Computed values

Task: estimate the HSE06 result for hexagonal AlOTi2 (space group P6_3/mmc).
Answer: theoretical energy band gap 0.0 eV

Q: What does HSE03 give for monoclinic Cu5MoRhTa (space group Cm) (2 + 2 superlattice)?
A: The theoretical energy band gap is 0.0 eV.

Q: What does MS-PBEl give for rhombohedral Ag2In2SSeTe2 (space group R3m) (2 + 2 superlattice)?
A: The theoretical energy band gap is 0.0 eV.

Q: What does HSE06 give for monoclinic Cd2S2SeTeZn2 (space group C2) (1 + 1 superlattice)?
A: The theoretical energy band gap is 2.0 eV.

Q: What does HSE06 give for orthorhombic Hf4N2TiZr (space group Cmmm) (1 + 1 superlattice)?
A: The theoretical energy band gap is 0.0 eV.

Task: estimate the HSE06 result for orthorhombic Ir5Ta3Ti3W (space group Cmm2) (1 + 1 superlattice).
Answer: theoretical energy band gap 0.0 eV

Task: estimate the HSE06+D3(BJ) result for monoclinic SSeZr (space group P2/m).
Answer: theoretical energy band gap 1.2 eV
Experimentally, SSeZr (alloy, P-3m1) has a band gap of 1.32 eV (optical absorption).

Q: What does r2SCAN give for orthorhombic CoFeSiZn (space group Pmma) (2 + 2 superlattice)?
A: The theoretical energy band gap is 0.0 eV.

Task: estimate the PBEsol+D3 result for trigonal SSeSn (space group P3m1) (4 + 4 superlattice) (remark: doubtful: it relaxed to a cell whose proportions differ from the given one's by over 8%).
Answer: theoretical energy band gap 0.3 eV
As measured, SSeSn (alloy, P-3m1) has a band gap of 1.59 eV (nanostructure, diffuse reflectance).

Task: estimate the HISS result for CoSnPb (space group P4/mbm) (1 + 1 superlattice).
Answer: theoretical energy band gap 0.0 eV

Task: estimate the rev-vdW-DF2 result for TiSnSe4 (space group C2/m).
Answer: theoretical energy band gap 0.0 eV

Q: What does HSE12s give for CeIrSi (space group I41md)?
A: The theoretical energy band gap is 0.0 eV.

Task: estimate the HSE06 result for MnCoZn2 (space group P4/mmm).
Answer: theoretical energy band gap 0.0 eV

Q: What does r2SCAN give for tetragonal O4SiW (space group I4_1md)?
A: The theoretical energy band gap is 0.8 eV.

Q: What does MN12-L give for orthorhombic AlGaSSe2 (space group Imm2) (1 + 1 superlattice)?
A: The theoretical energy band gap is 2.3 eV.

Q: What does rev-vdW-DF2 give for alpha-Ta2C (space group P-3m1)?
A: The theoretical energy band gap is 0.0 eV.
Measurements on Ta2C (P-3m1) find a band gap of 0 eV (a metal, no gap).

Task: estimate the r2SCAN result for MgIrRuCoC (space group Pmm2) (2 + 2 superlattice).
Answer: theoretical energy band gap 0.0 eV

Task: estimate the RS-DDH result for monoclinic C2Cu2N2SSe (space group Pc) (2 + 2 superlattice).
Answer: theoretical energy band gap 3.9 eV

Q: What does optB88-vdW give for monoclinic Bi2O8TaV (space group P2/c) (2 + 2 superlattice)?
A: The theoretical energy band gap is 2.8 eV.

Q: What does LDA give for tetragonal O2SiSnSr6 (space group P4/mmm) (1 + 1 superlattice)?
A: The theoretical energy band gap is 0.0 eV.

Q: What does HSE12s give for a sheet of ZnSnO3 (two layers, turned 180°, O over a deeper O)?
A: The theoretical energy band gap is 0.4 eV.

Q: What does r2SCAN give for trigonal C6MoSi3VW (space group P3m1) (2 + 2 superlattice)?
A: The theoretical energy band gap is 0.0 eV.

Task: estimate the PBEsol result for tetragonal InN2Ti6Tl (space group P4/mmm) (1 + 1 superlattice).
Answer: theoretical energy band gap 0.0 eV

Q: What does evGW@r²SCAN give for monoclinic BrClNP (space group Cm) (2 + 2 superlattice)?
A: The theoretical energy band gap is 7.3 eV.